Task: estimate the r²SCAN result for hcp Hf (P63/mmc).
Answer: atomic volume 22 Å3/atom
In experiments on it, the volume is 22.35 Å³/atom (diffraction).

Q: What does PBEsol give for SiC (P3m1, No. 156) (+1.5% biaxial strain parallel to (0001))?
A: The atomic volume is 11 Å3/atom.
In experiments on unstrained SiC (27-layer polytype, R3m), the volume is 10.34 Å³/atom (diffraction).

Q: What does LDA give for anti-NiAs-type NbN?
A: The atomic volume is 10 Å3/atom.
Experiment gives it a volume of 10.55 Å³/atom (diffraction).

Q: What does PBEsol give for TiAl2Ru3 (P4/mmm)?
A: The atomic volume is 14 Å3/atom.

Task: estimate the r²SCAN result for RuO2 (P42/mnm) (-1% uniaxial strain along [001]).
Answer: atomic volume 10 Å3/atom
Experimentally, unstrained RuO2 (P42/mnm) has a volume of 10.45 Å³/atom (diffraction).

Q: What does PET-OMAD-S (machine-learned potential) give for ordered Cd₀.₅Hg₀.₅Se (P4̄m2, No. 115)?
A: The atomic volume is 28 Å3/atom.

Task: estimate the PBE+D3 result for antifluorite K₂S (at a pressure of 4 GPa).
Answer: atomic volume 29 Å3/atom
Experimentally, K2S (Fm-3m) at ambient pressure has a volume of 33.65 Å³/atom (diffraction).

Q: What does r²SCAN give for hexagonal HfB₂ (at a pressure of 5 GPa)?
A: The atomic volume is 10 Å3/atom.
In the lab, HfB2 (P6/mmm) at ambient pressure shows a volume of 9.90 Å³/atom (diffraction).